Computed values

formula	symmetry	system	method	V/N [Å^3/atom]	measured
Al4Cu3CoTa4	Amm2	under 5 GPa pressure	PBEsol	13.7	-
cubic barium zirconate	-	(110) in-plane biaxial strain of -2%	rigid-ion Morse (force field)	14.4	unstrained BaZrO3 (Pm-3m): volume 14.73 Å³/atom (diffraction)
Bi2Sr3Se6	R-3m	+1.2% [1-100] uniaxial strain	r2SCAN+D3(BJ)	29.9	-
Zr3Sr4O10	I4/mmm	+2% [100] uniaxial strain	r2SCAN	15.0	-
Zn2Pb3STe4	R3m	under 6 GPa pressure	r2SCAN	25.8	-
ZrTi3S3Se5	Cm	under 8 GPa pressure	r2SCAN+D3(BJ)	18.8	-
PtPdNi2SiGe3	Pm	-1.6% uniaxial strain along [001]	optB88-vdW	15.2	-
C6H12O6Re2S2	P-1	-	rVV10	11.0	volume 11.32 Å³/atom (173 K, diffraction)
TcMgF6	R-3	under 5 GPa pressure	PBEsol	11.3	-
Cr4Fe2AlGa	Pmmn	-	PET-OMAD-S (machine-learned potential)	11.3	-
Sn2CuO3	P4mm	-1.5% [110] uniaxial strain	r2SCAN+D3(BJ)	15.8	-
pyrite iridium disulfide	-	-	r2SCAN	15.6	IrS2 (Pnma): volume 16.54 Å³/atom (diffraction)